fcc Ir (Fm-3m); GFN1-xTB (tight binding); volume: 15.2 Å³/atom; vs measured: volume 14.15 Å³/atom (diffraction)
AlBaGeH (P3m1), at 4 GPa; PBE+D3(BJ); volume: 19.4 Å³/atom; vs measured: AlBaGeH (P3m1) at ambient pressure: volume 21.32 Å³/atom (300 K, diffraction)
AuCu3-type In3Y, at 6 GPa; GGA-PBEsol; volume: 22.0 Å³/atom; vs measured: In3Y (Pm-3m) at ambient pressure: volume 24.33 Å³/atom (diffraction)
MgZnO2 (P4/mmm); GGA-PBEsol; volume: 9.5 Å³/atom
mercury sulfide (P63mc); PET-OMAD-S (machine-learned potential); volume: 25.3 Å³/atom; vs measured: HgS (F-43m): volume 25.05 Å³/atom (diffraction)
BaPb3Se4 (Pm-3m); DFT-LDA; volume: 29.3 Å³/atom
ordered Sc0.5In0.5N (R3m), +0.75% uniaxial strain along [11-20]; GGA-PBEsol; volume: 14.8 Å³/atom
ZnCdSe2 (Cm); GGA-PBE; volume: 26.6 Å³/atom
cubic diamond (carbon), at 15 GPa; PET-OMAD-S (machine-learned potential); volume: 5.4 Å³/atom; vs measured: C (Fd-3m) at ambient pressure: volume 5.67 Å³/atom (313 K, diffraction)
Cd2Sb2Sr (P-3m1); PET-OMAD-S (machine-learned potential); volume: 29.6 Å³/atom; vs measured: volume 30.04 Å³/atom (diffraction)
C15 ZrMo2 (Fd-3m), -1.2% biaxial strain in the (001) plane; GGA-PBEsol; volume: 17.6 Å³/atom; vs measured: unstrained ZrMo2 (Fd-3m): volume 17.92 Å³/atom (diffraction)
FeSc2 (I4/mcm); DFT-LDA; volume: 17.1 Å³/atom
calcium cyanamide (R-3m), at 10 GPa; r²SCAN; volume: 13.0 Å³/atom; vs measured: CaCN2 (R-3m) at ambient pressure: volume 14.54 Å³/atom (diffraction)
MoPd3 (I4/mmm); GGA-PBE; volume: 15.1 Å³/atom
9R lithium; PET-OMAD-S (machine-learned potential); volume: 20.3 Å³/atom; vs measured: volume 21.06 Å³/atom (20 K, diffraction)
Ir3Pd (Pm-3m); GGA-PBE; volume: 14.6 Å³/atom
CaMg2Sb2 (P-3m1); GGA-PBEsol; volume: 27.9 Å³/atom; vs measured: volume 28.51 Å³/atom (diffraction)
AlN2Y (P4/nmm); MACE-MPA-0 (machine-learned potential); volume: 12.2 Å³/atom
rocksalt lanthanum arsenide; MACE-MPA-0 (machine-learned potential); volume: 29.8 Å³/atom; vs measured: volume 29.09 Å³/atom (diffraction)
body-centered cubic sodium, at 4 GPa; PET-OMAD-S (machine-learned potential); volume: 27.0 Å³/atom; vs measured: Na (Im-3m) at ambient pressure: volume 39.49 Å³/atom (293 K, diffraction)
B3 beryllium telluride; GGA-PBEsol; volume: 22.1 Å³/atom
B1 barium sulfide, -1.5% biaxial strain in the (111) plane; revPBE; volume: 33.7 Å³/atom; vs measured: unstrained BaS (Fm-3m): volume 32.58 Å³/atom (diffraction)
rocksalt barium selenide (Fm-3m), at 8 GPa; rev-vdW-DF2; volume: 31.0 Å³/atom; vs measured: BaSe (Fm-3m) at ambient pressure: volume 35.94 Å³/atom (diffraction)
α-tin (Fd-3m), at 0.5 GPa; r2SCAN+rVV10; volume: 34.5 Å³/atom; vs measured: Sn (Fd-3m) at ambient pressure: volume 34.19 Å³/atom (diffraction)
LiScS2 (R-3m), +1.5% uniaxial strain along [1-100]; GGA-PBEsol; volume: 17.4 Å³/atom
ZrTiN2 (P-6m2); MACE-MPA-0 (machine-learned potential); volume: 10.8 Å³/atom
fluorite-type purple plague, -1% biaxial strain in the (001) plane; SevenNet-l3i5 (machine-learned potential); volume: 18.5 Å³/atom; vs measured: unstrained AuAl2 (Fm-3m): volume 18.00 Å³/atom (diffraction)
CaAlSiH (P3m1); PBEsol+D3; volume: 16.5 Å³/atom
AlBN2 (P-4m2), +1% biaxial strain in the (110) plane; r²SCAN; volume: 8.2 Å³/atom
lutetium (P63/mmc); MACE-MPA-0 (machine-learned potential); volume: 29.1 Å³/atom; vs measured: volume 29.50 Å³/atom (diffraction)
B2PSb (P-4m2); GGA-PBEsol; volume: 14.5 Å³/atom
zinc-blende BP (F-43m); GGA-PBEsol; volume: 11.5 Å³/atom; vs measured: volume 11.77 Å³/atom (diffraction)